orthorhombic TiPtSi₂ (Pmn2₁), (100) surface plane, 6.0 Å thin film by PBEsol => electron work function 4.62 eV
hexagonal tungsten monophosphide (P6₃mc), (101̄0) surface plane, 5.2 Å thin film by WC => calculated band-gap energy 0.00 eV [expt.: bulk WP (B31, Pnma): band gap 0 eV (a metal, no gap)]
tetragonal BaZnAsF (P4/nmm), (100) surface plane, 4.2 Å thin film by PBEsol => CBM depth below vacuum 2.93 eV
rhombohedral Ge₂SiN₄ (R3m), carbon-on-nitrogen substitution (site 4 of 4), doped with 6.25% carbon by PBE+D3(BJ) (remark: doubtful) => net magnetic moment of the simulation cell (spin only) 0.369 μ_B, largest local spin magnetic moment μ_spin 0.100 μ_B
Zr3SiGe2N8 (C2) by PBE => formation energy per atom -0.75 eV atom⁻¹
orthorhombic ordered Mg₀.₅Zn₀.₅O (Cmmm), (010) surface plane, 3.9 Å thin film by PBEsol => γ_surf 3.29 J m⁻²
Ge3H, sheet, with F for the outermost H by HSE06 => valence band maximum below the vacuum level 7.67 eV
trigonal MgCdZnO₃ (P3m1), (112̄0) surface plane, 6.7 Å thin film by HSE06@PBE => valence band maximum below the vacuum level 6.89 eV
orthorhombic YZrB₄ (Immm) by PBEsol (remark: doubtful: it includes the strain energy of another functional's geometry) => formation energy per atom -0.84 eV atom⁻¹
monoclinic Cd₅ZnO₆ (C2/m) by PBE => cell volume per atom 13.0 A^3/atom
tetragonal strontium magnesium tungstate (I4/m), (100) surface plane, 5.6 Å thin film by LDA => CBM depth below vacuum 2.33 eV
GeSiS4 (I-4), As substituting for S, 1 in 20 by LDA => net magnetic moment of the simulation cell (spin only) 1 μ_B, largest local spin magnetic moment μ_spin 0.758 μ_B
TaW (Cmmm), (100) surface, 14.4 Å film by PBE => density of electronic states g(E) within roughly 0.2 eV on either side of the Fermi level 0.934 states/eV per atom
rhombohedral ordered Hf₀.₅Ti₀.₅C (R3̄m), neutral interstitial nitrogen, pure-element reservoirs, 28-atom supercell by MACE-MPA-0 (machine-learned potential) => energy of formation 2.32 eV
trigonal CaMg₂Sb₂ (P3̄m1) by PET-MAD-S 1.6 (machine-learned potential) => cell volume per atom 28.4 A^3/atom [expt.: volume 28.51 Å³/atom (diffraction)]
2H-gallium monosulfide by PBE+D3(BJ) => calculated lowest direct band-gap energy E_dir 1.648 eV [expt.: smallest direct gap 3.1 eV (hexagonal layered)]
orthorhombic Ti₂HfCN₂ (Immm) by PBEsol => lowest zone-center optical phonon frequency (negative if imaginary) 194.5 cm-1
rock-salt ZrC (Fm-3m), neutral Zr vacancy, 32-atom cell, C-rich by PBE (remark: doubtful: it includes the strain energy of another functional's geometry) => energy of formation 7.09 eV
Ni3InBi (P-6m2), neutral Ni-on-In antisite, 30-atom cell, from the pure elements by PBE (remark: doubtful) => energy of formation 1.97 eV
chalcopyrite magnesium silicon arsenide by PBEsol => cell parameter a 5.932 angstrom, c-axis length 10.59 angstrom, density ρ 3.603 g/cm3, mean distance to the closest neighbouring atom 2.421 angstrom, mean nearest-neighbour (NN) distance of magnesium for a coordination number of 4 2.617 angstrom [expt.: a = 5.908, c = 10.6 Å]
orthorhombic ordered AlSeCl₀.₅Br₀.₅ (Pmm2), -1.2% biaxial strain in the (001) plane, indexed on the ordered cell by PBE+D3(BJ) => cell parameter a 3.487 angstrom, lattice parameter b 5.110 angstrom, c-axis length 7.498 angstrom
theta-aluminium oxide, (001) surface plane, 11.0 Å thin film by MACE-MPA-0 (machine-learned potential) => γ_surf 1.35 J m⁻² [expt.: Al2O3 (phase not stated): mean surface energy 0.905 J/m² (face)]
monoclinic Ti₅C₂N₃ (C2/m), (100) surface plane, 17.5 Å thin film by PBE => density of electronic states g(E) within roughly 0.2 eV on either side of the Fermi level 0.438 states/eV per atom
rhombohedral PbSi₄C₅ (R3m), neutral silicon vacancy (site 4 of 4), 30 atoms/cell by PBE (remark: doubtful: the moment doesn't fit the electron count, so bands are partly filled on this k-mesh) => net magnetic moment of the simulation cell (spin only) 1.714 μ_B, largest local spin magnetic moment μ_spin 0.224 μ_B
WSi3C4 (P3m1) by PET-MAD-S 1.6 (machine-learned potential) => formation energy per atom -0.04 eV atom⁻¹
tetragonal CeRuPO (P4/nmm), (100) surface plane, 4.0 Å thin film by PBE => electron work function 4.09 eV
GaAl2PAs2 (P3m1), neutral Al-on-Ga antisite, 24-atom cell, from the pure elements by PBE => energy of formation -0.29 eV
orthorhombic SiSe2 (Ibam), neutral O interstitial, 36-atom cell by HSE06@PBE => calculated largest energy gap near the Fermi level 2.581 eV, calculated E_gap (HOMO-LUMO) 2.581 eV [expt.: undoped SiSe2 (phase not stated): band gap 2.4 eV]
tetragonal PbSiGe₂ (P4̄m2), gallium-on-silicon substitution, 1/8 substitution by LDA (remark: doubtful) => density of electronic states g(E) within roughly 0.4 eV on either side of the Fermi level 0.164 states/eV per atom
CuAu-ordered GaAs₀.₅P₀.₅ by GW (G0W0@PBE) => calculated band-gap energy 1.53 eV [expt.: GaAs0.5P0.5 (alloy, F-43m): band gap 2.05 eV]
hexagonal molybdenum monophosphide, sulfur-on-phosphorus substitution, doped with 12.5% sulfur by PBE => density of electronic states g(E) within roughly 0.4 eV on either side of the Fermi level 0.397 states/eV per atom
monoclinic Nb₄V₂C₃N₃ (C2/m) by PBE => density of electronic states g(E) within roughly 0.4 eV on either side of the Fermi level 0.520 states/eV per atom